platinum ditelluride, Te-site P in a sheet, 4.17% P doping
functional: r²SCAN
electron affinity: 4.50 eV

ordered YSc0.5In0.5N2 (100) (space group I4/mmm), 9.5 Å thick layer
functional: LDA
electron affinity: 3.23 eV

tantalum disulfide (space group R-3m)
functional: r2SCAN+D3(BJ)
a: 3.364 Å
lattice parameter c: 35.91 Å
ρ_calc: 6.938 g/cm³
mean nearest-neighbour (NN) spacing: 2.465 Å
average interlayer spacing: 5.986 Å
experiment: a = 3.34, c = 35.94 Å (delta); TaS2 (phase not stated): density 6.86 g/cm³

zincblende boron phosphide (110) (space group F-43m), 19.2 Å thick layer
functional: GGA-PBEsol
ionization potential: 5.47 eV

Ta3ZrNb2Sn2 (space group Pmm2)
functional: GGA-PBEsol
N(E) within ~0.4 eV of E_F: 1.081 states/eV per atom
ΔE_mix vs. Pmm2 Ta3Nb3Sn2 and Pmm2 Ta3Zr3Sn2: 19.76 meV atom⁻¹

AgAl2Ni (space group R-3m)
functional: GGA-PBEsol
E_f: -0.24 eV atom⁻¹

Ni2SbTe2 (space group P6_3/mmc)
functional: rev-vdW-DF2
N(E) within ~0.4 eV of E_F: 0.539 states/eV per atom

Se4SnZr (space group P2/m)
functional: vdW-DF-cx
remark: doubtful: it includes the strain energy of another functional's geometry
E_f: -0.85 eV atom⁻¹

gamma′-GaNi3 (111), 8.1 Å thick layer
functional: PBE+D2
magnetization M: 0.20 μB per atom

ordered Ge0.2Si0.8C (space group Cm), neutral Ge on the C site (site 5 of 5), relative to the pure elements, supercell of 30 atoms
functional: r²SCAN
remark: doubtful: it includes the strain energy of another functional's geometry
ΔE_f: 3.99 eV

ordered Ga0.5Al0.5BN2 (010) (space group Cm), 7.1 Å thick layer
functional: SCAN
calculated band gap E_g: 2.43 eV

MgO4Sn3 (space group P2_1/m)
functional: HSE06@PBE
calculated widest band gap in the vicinity of the Fermi level: 0.954 eV
calculated electronic gap between occupied and empty levels: 0.954 eV

NbS4W (space group P-6m2), Nb-site Bi, 1-in-4 replacement
functional: LDA
remark: doubtful: it includes the strain energy of another functional's geometry
substitution energy: 5.40 eV

As3Ga3In2N2 (100) (space group Imm2), 3.9 Å thick layer
functional: GGA-PBE
mean nearest-neighbour (NN) spacing: 2.230 Å
film thickness (nucleus to nucleus): 6.370 Å
shortest interatomic distance: 1.851 Å

Hg2MgSTe2 (11-20) (space group P3m1), 6.7 Å thick layer
functional: r²SCAN
mean nearest-neighbour (NN) spacing: 2.603 Å
film thickness (nucleus to nucleus): 5.104 Å
shortest interatomic distance: 2.370 Å

monoclinic ClKO3
functional: r2SCAN+rVV10
calculated minimum direct band gap: 5.999 eV
experiment: band gap 8.0 eV (reflection and photoemission yield spectra)

InGaAlSb3 (space group Imm2), neutral In interstitial, 30-atom cell
functional: GGA-PBEsol
calculated widest band gap in the vicinity of the Fermi level: 0.337 eV
calculated electronic gap between occupied and empty levels: 0.000 eV

Mo2Si6W (001) (space group C222), 19.9 Å thick layer
functional: MS2
work function φ: 4.19 eV

ordered RuGe0.25Si0.75 (space group R3), neutral Ge on the Ru site (next to 1 Ge, 6 Ru and 6 Si), relative to the pure elements, supercell of 32 atoms
functional: PET-MAD-S 1.6 (machine-learned potential)
ΔE_f: 1.65 eV

ordered In0.5Al0.5P (010) (space group Cm), 10.0 Å thick layer
functional: GGA-PBEsol
calculated minimum direct band gap: 1.785 eV
experiment: In0.5Al0.5P (zincblende random alloy, F-43m): smallest direct gap 2.6 eV (film, low-temperature optical absorption)

ordered In0.5Al0.5N (space group I-42d), In-site Pb, 1-in-8 replacement
functional: r²SCAN
substitution energy: 2.48 eV

Al2AsBi3Ga2 (space group Fmm2)
functional: GGA-PBEsol
calculated band gap E_g: 0.00 eV

Ga5InSeTe5, freestanding sheet
functional: GGA-PBE
a: 4.123 Å
unit cell dimension b: 12.12 Å
mean nearest-neighbour (NN) spacing: 2.601 Å
distance between the outermost atomic planes: 5.457 Å
mean nearest-neighbour (NN) distance of indium for a coordination number of 4: 2.741 Å

CSi7 (space group P-43m), Si-site B (next to 1 C), 1-in-28 replacement
functional: GGA-PBEsol
remark: doubtful
N(E) within ~0.4 eV of E_F: 0.170 states/eV per atom